Simulation summary

Sc2LaO4 in Cmcm, No. 63 was studied in r2SCAN, where its Sc–O nearest-neighbor distance equals 2.09 Å and its La–O nearest-neighbor distance equals 2.43 Å.
Within HSE06, ICl in P21/c is found to have a calculated energy gap of 2.31 eV.
Within r2SCAN, AlPtZr in Pnma, No. 62 is found to have a principal EFG component Vzz at the Zr site of 4.91 ×10²¹ V/m², an EFG asymmetry parameter η at the Zr site of 0.35, an unsigned quadrupole coupling constant (QCC) of Zr of 20.9 MHz, a highest pure quadrupole resonance frequency of zirconium of 6.13 MHz, a principal EFG component Vzz at the Al site of 1.22 ×10²¹ V/m² and an EFG asymmetry parameter η at the Al site of 0.44.
Within r2SCAN, Ta2TiC2 in C2/c, No. 15 is found to have a stiffness matrix element C11 of 381 GPa, a stiffness matrix element C12 of 169 GPa, a stiffness matrix element C13 of 176 GPa, a stiffness matrix element C22 of 355 GPa, a stiffness matrix element C23 of 133 GPa and a stiffness matrix element C33 of 413 GPa.
Within r2SCAN, Ni2IrPt in P4/mmm is found to have a volume-normalized absorption cross section of a small nanosphere in water (400–700 nm) of 9.9 μm²/μm³ and a volume-normalized absorption cross section of a small nanosphere in water (700–1350 nm) of 1.8 μm²/μm³.
IrGaLi4O6 in C2, No. 5 was studied in r2SCAN, where its me* equals 1.70 m_e.
Within r2SCAN+U, CrLaSbO6 in Cc, No. 9 is found to have a ratio of bulk modulus to shear modulus of 2.58, a longitudinal speed of sound of 6.20 km/s, a transverse speed of sound of 3.13 km/s, an average sound velocity of 3.51 km/s, a ΘD of 441 K and a lower limit of lattice thermal conductivity of 1.2 W/m-K.
vacancy-ordered double perovskite cesium hexaiodostannate was studied in r2SCAN+rVV10, where its ratio of bulk modulus to shear modulus equals 1.90, its longitudinal speed of sound equals 2.22 km/s, its transverse speed of sound equals 1.23 km/s, its average sound velocity equals 1.37 km/s, its ΘD equals 116 K and its lower limit of lattice thermal conductivity equals 0.21 W/m-K. In experiments on it, the mean speed of sound is 1.158 km/s.